- CoTa (Pmma, orthorhombic): PET-OMat-S (machine-learned potential) mean atomic volume 14.2 Å^3/atom
- Hf3Pb (Cmcm): r2SCAN meta-GGA mean atomic volume 22.0 Å^3/atom
- Fe$_4$Au$_2$Pd (Cmmm, orthorhombic): PET-OMat-S (machine-learned potential) mean atomic volume 14.6 Å^3/atom
- cubic perovskite VPbO$_3$: AM05+U mean atomic volume 11.7 Å^3/atom [experiment: VPbO3 (P4mm): volume 13.53 Å³/atom (300 K, diffraction)]
- Mo$_2$W$_3$Ta$_3$ (Immm, orthorhombic), +2.4% uniaxial strain along [001]: HSE06 hybrid DFT mean atomic volume 16.5 Å^3/atom
- Fe$_2$CrTiTa$_4$ (P4/mmm, tetragonal): DFT (PBEsol) mean atomic volume 14.6 Å^3/atom
- orpiment (As$_2$S$_3$), +1% biaxial strain in the (010) plane: r2SCAN+D3(BJ) mean atomic volume 23.9 Å^3/atom [experiment: unstrained As2S3 (P21/c): volume 23.38 Å³/atom (diffraction)]
- C40 TaSi2 (P6422), +2% uniaxial strain along [11-20]: DFT (PBEsol) mean atomic volume 14.6 Å^3/atom [experiment: unstrained TaSi2 (P6422): volume 14.47 Å³/atom (diffraction)]
- SnAg$_3$Pt$_4$ (I4/mmm, tetragonal), -1.2% biaxial strain in the (110) plane: DFT (PBEsol) mean atomic volume 15.9 Å^3/atom
- SiGeSb$_2$Se$_6$ (R-3, rhombohedral), R-3 order with 0% unlike pairs: r2SCAN+D3(BJ) mean atomic volume 26.5 Å^3/atom
- δ′-Ti2N (I41/amd): OFR2 mean atomic volume 12.5 Å^3/atom [experiment: volume 12.58 Å³/atom (diffraction)]
- Al$_2$InSb$_3$ (Imm2, orthorhombic): r2SCAN meta-GGA mean atomic volume 31.3 Å^3/atom
- C9H3Cl2NO2S (C2/c): HSE06+D3(BJ) mean atomic volume 13.1 Å^3/atom [experiment: volume 13.11 Å³/atom (120 K, diffraction)]
- CoCaS$_2$O$_8$ (C2/m, monoclinic), spins parallel: DFT (PBEsol) mean atomic volume 12.2 Å^3/atom
- V$_3$Nb$_2$N$_5$ (P-6m2, hexagonal): r2SCAN meta-GGA mean atomic volume 9.5 Å^3/atom
- CrMo$_2$W$_2$N$_5$ (P3m1, trigonal), -0.75% uniaxial strain along [0001]: PET-OMat-S (machine-learned potential) mean atomic volume 9.9 Å^3/atom
- W$_3$MoNb$_{12}$ (I4/mmm, tetragonal), +0.5% biaxial strain in the (001) plane: DFT (PBEsol) mean atomic volume 17.0 Å^3/atom
- Zn$_3$CdO$_4$ (R-3m, rhombohedral), +1% biaxial strain in the (0001) plane: DFT (PBEsol) mean atomic volume 10.6 Å^3/atom
- Ga$_3$In$_5$Se$_7$S (P3m1, trigonal), +0.8% biaxial strain in the (0001) plane: MACE-MPA-0+D3(BJ) (machine-learned potential) mean atomic volume 28.2 Å^3/atom
- Ni$_2$CuTi$_5$ (I4/mmm, tetragonal): DFT (PBEsol) mean atomic volume 13.9 Å^3/atom
- RhPt3 (Pm-3m): PET-OMat-S (machine-learned potential) mean atomic volume 15.2 Å^3/atom
- AgRbCs$_4$O$_2$Se (P4/mmm, tetragonal): r2SCAN meta-GGA mean atomic volume 36.8 Å^3/atom
- VCo (P4/nmm): r2SCAN-L mean atomic volume 12.0 Å^3/atom
- Mo3Te4 (R-3), +1% uniaxial strain along [0001]: DFT (PBEsol) mean atomic volume 24.8 Å^3/atom [experiment: unstrained Mo3Te4 (R-3): volume 24.94 Å³/atom (293 K, diffraction)]
- Na$_8$SF$_6$ (R-3, rhombohedral): DFT (PBEsol) mean atomic volume 15.9 Å^3/atom
- C$_{12}$H$_{10}$Cl$_2$HgN$_2$O$_4$ (P-1, triclinic), at 0.5 GPa: r2SCAN+D3(BJ) mean atomic volume 10.7 Å^3/atom [experiment: C12H10Cl2HgN2O4 (P-1) at ambient pressure: volume 11.63 Å³/atom (298 K, diffraction)]
- Hg$_2$Mg$_3$SeTe$_4$ (R3m, rhombohedral), -2% biaxial strain in the (0001) plane: r2SCAN meta-GGA mean atomic volume 32.2 Å^3/atom
- Al$_2$MgO$_4$ (R3m, rhombohedral): rigid-ion Morse (force field) mean atomic volume 9.4 Å^3/atom [experiment: Al2MgO4 (Fd-3m): volume 9.45 Å³/atom (diffraction)]
- Rh$_3$IrMo$_8$Nb$_4$ (Cm, monoclinic), -3% biaxial strain in the (001) plane: SevenNet-0 (machine-learned potential) mean atomic volume 15.7 Å^3/atom
- GdO$_2$ (Fm-3m, cubic): r2SCAN meta-GGA mean atomic volume 13.5 Å^3/atom
- Sc$_2$SrS$_3$O (Cmc2$_1$, orthorhombic): HSE06 hybrid DFT mean atomic volume 19.6 Å^3/atom
- C$_{10}$H$_7$Sb$_3$ (P-1, triclinic), at 3 GPa: rVV10 mean atomic volume 12.6 Å^3/atom